With GGA-PBEsol, we obtain for the (100) surface of ZrTiO4 in P-421m (11.8 Å film) an electron affinity χ of 4.7 eV.
Calculations on the (010) surface plane of Sr$_2$CeO$_4$ in Pbam, orthorhombic (15.4 Å slab) with GGA-PBEsol yield an electron affinity χ of 1.9 eV.
Calculations on the (110) surface plane of CdF$_2$ in P4$_2$/mnm, tetragonal (14.5 Å slab) with r²SCAN+SOC yield an electron affinity χ of 5.3 eV. In the lab, CdF2 (fluorite, Fm-3m) shows an electron affinity of 4 eV (single crystal, photoemission yield).
Calculations on the (010) surface plane of NaTmS$_2$O$_8$ in P2$_1$/m, monoclinic (6.9 Å slab) with r2SCAN meta-GGA yield an electron affinity χ of 6.3 eV.
With HISS, we obtain for the (110) surface plane of RbCdGeAs$_2$ in P$\bar{1}$, triclinic (12.5 Å slab) an electron affinity χ of 2.4 eV.
Calculations on an isolated sheet of Bi$_2$S$_2$Te in R3m, rhombohedral (2-layer-thick film) with sX-LDA (remark: doubtful) yield an electron affinity χ of 6.2 eV.
With r2SCAN meta-GGA, we obtain for the (100) surface of SnS in I4/m (16.6 Å film) an electron affinity χ of 3.9 eV. As measured, SnS (orthorhombic (GeS-type, Pnma)) has an electron affinity of 3.78 eV ((100) face, photoemission plus optical absorption).
With GGA-PBEsol, we obtain for a thin (010)-oriented layer of ordered GaP$_{0.5}$As$_{0.5}$ (film thickness ca. 14 Å, Miller–Bravais indices {11-20} in the hexagonal parent, Sb substitution at the outermost As positions) an electron affinity χ of 4.2 eV.